{"formula": "NaCd2GaSe4", "sg": "I-4", "xc": "PET-OMat-S (machine-learned potential)", "shear modulus (Hill average) [GPa]": 12.89, "Young's modulus (Hill average) [GPa]": 34.75, "elastic constant C11 [GPa]": 48.02, "elastic constant C12 [GPa]": 32.15, "elastic constant C13 [GPa]": 32.12, "elastic constant C33 [GPa]": 53.38}
{"formula": "AlB7N8", "sg": "P3m1", "case": "-0.5% biaxial strain in the (0001) plane", "xc": "PBEsol", "volume [Å³ per atom]": 6.4}
{"formula": "tetragonal LuOI", "sg": "No. 129", "xc": "PBEsol+D3", "volume [Å³ per atom]": 21.4, "observed": "volume 22.80 Å³/atom (293 K, diffraction)"}
{"formula": "L12 FePd3", "case": "under 10 GPa", "xc": "r2SCAN", "density of states within about 0.2 eV of the Fermi level [states/eV per atom]": 0.556, "mean Fermi velocity [10⁵ m/s]": 4.132, "spin polarisation near the Fermi level [%]": -44.49, "largest spin moment on one atom [μB]": 3.533, "observed": "FePd3 (AuCu3 type, Pm-3m) at ambient pressure: ordered moment 2.73 μB (for Fe, literature value, atomic order possibly incomplete)"}
{"formula": "orthorhombic Y2Se3", "sg": "No. 70", "xc": "r2SCAN", "remark": "without LO-TO splitting", "highest zone-center phonon [cm⁻¹]": 230}
{"formula": "tetragonal Al2TeSe4", "sg": "No. 87", "case": "+1% (001) biaxial strain", "xc": "PBEsol", "volume [Å³ per atom]": 25.5}
{"formula": "MgPtPd2", "sg": "P4/mmm", "case": "+2% biaxial strain in the (001) plane, other dimensions held", "xc": "PET-OMat-S (machine-learned potential)", "remark": "without LO-TO splitting", "highest zone-center phonon [cm⁻¹]": 241}
{"formula": "rhombohedral ordered Sn1.5Si0.5C3", "sg": "No. 160", "xc": "HSE06", "volume [Å³ per atom]": 12.9}